Simulation summary

Within r²SCAN shifted to the HSE06 gap, Ca1 F5 Ga1 (space group No. 15) is found to have an E_onset (direct absorption, α = 1/μm) of 8.84 eV, a calculated offset of the absorption onset above the band gap of 0.38 eV, an E_onset (direct absorption, α = 10/μm) of 9.52 eV, an α_direct at λ = 589 nm of 0.00 per μm and an ideal solar cell efficiency for a 0.5 μm thick absorber with direct absorption only of 0.0 %.
Li1 S5 Sr2 U1 (space group No. 36) was studied in DFT (r2SCAN), where its average atomic basin volume of lithium from Bader analysis equals 3.6 Å3, its average atomic basin volume of strontium from Bader analysis equals 19.4 Å3, its average atomic basin volume of uranium from Bader analysis equals 18.5 Å3 and its average atomic basin volume of sulfur from Bader analysis equals 31.9 Å3.
Co1 Ge1 H1 Yb1 (space group No. 129) was studied in DFT (r2SCAN), where its density of states at the Fermi level with spin-orbit coupling equals 1.64 per eV per atom.
Within r²SCAN+rVV10, C16H32CuN14O6 (space group No. 2) is found to have a Cu–N nearest-neighbor distance of 2.00 Å.
Within DFT (r2SCAN), Cd1 Cs1 Li1 O2 (space group No. 12) is found to have a valence-band separation Ev1 − Ev2 of 0.00 eV.
Al1 Ni2 Sb1 Zr2 (space group No. 122) was studied in DFT (r2SCAN), where its elastic modulus c11 equals 258 GPa, its elastic modulus c12 equals 71.9 GPa, its elastic modulus c13 equals 70.5 GPa, its elastic modulus c33 equals 251 GPa, its elastic modulus c44 equals 74.5 GPa and its elastic modulus c66 equals 74.8 GPa.
Within hybrid DFT (HSE06), Ag2 Ca1 F8 (space group No. 15) is found to have a calculated energy gap of 3.50 eV.
Within DFT (r2SCAN), Pt1 Zn2 (space group No. 71) is found to have a plasma frequency of 8.06 eV, a square root of the mean-square Fermi velocity of 11.7 ×10⁵ m/s, a resistivity–mean free path product (ρλ) of 9.00 ×10⁻¹⁶ Ω m², a lowest free-carrier plasma energy of 6.59 eV, a Drude plasma energy (maximum over directions) of 8.87 eV and a resistivity–mean free path product along the best axis of 7.69 ×10⁻¹⁶ Ω m².
Al2 Cu1 Zn6 (space group No. 12) was studied in DFT (r2SCAN), where its Cu–Zn nearest-neighbor distance equals 2.52 Å, its smallest zinc–zinc separation d_min equals 2.53 Å and its Cu–Al nearest-neighbor distance equals 2.55 Å.
Within DFT (r2SCAN), Al5 Ir1 Pd1 Sr1 (space group No. 44) is found to have a hyperbolic bandwidth of 0.00 eV and a mean imaginary dielectric constant ε₂ due to interband transitions at wavelengths of 800 to 2500 nm of 37.
In6 Ir1 Sr1 (space group No. 123) was studied in DFT (r2SCAN), where its Ir–In nearest-neighbor distance equals 2.77 Å, its smallest indium–indium separation d_min equals 2.79 Å and its Sr–In nearest-neighbor distance equals 3.56 Å.
Ge1 In1 K1 O4 (space group No. 11) was studied in DFT (r2SCAN), where its me* equals 0.40 m_0.
Within r²SCAN+rVV10, C6H9NO6 (space group No. 9) is found to have a main component Vzz of the EFG tensor at N of -2.50 ×10²¹ V/m², a quadrupole asymmetry parameter for nitrogen of 0.17, a magnitude of the N quadrupole coupling constant of 1.23 MHz and a highest N NQR frequency of 0.978 MHz.
Within DFT (r2SCAN), Au5 Pd1 Zn8 (space group No. 82) is found to have a number of electrons in occupied 4d states per Pd atom of 9.6, a normalized first moment of the occupied Pd 4d projected density of states about EF of -3.21 eV, a number of electrons in occupied 5d states per Au atom of 9.8, a normalized first moment of the occupied Au 5d projected density of states about EF of -5.17 eV, a number of electrons in occupied 3d states per Zn atom of 10 and a normalized first moment of the occupied Zn 3d projected density of states about EF of -7.79 eV.
Within DFT (r2SCAN), B2 Ru2 Th1 (space group No. 70) is found to have a maximum ρλ over the transport axes of 28.6 ×10⁻¹⁶ Ω m².
Within hybrid DFT (HSE06), Li3VO4 (space group Pmn21) is found to have a calculated energy gap of 5.74 eV. In experiments on it, the optical gap is 3.87 eV (single crystal, UV-visible transmission edge).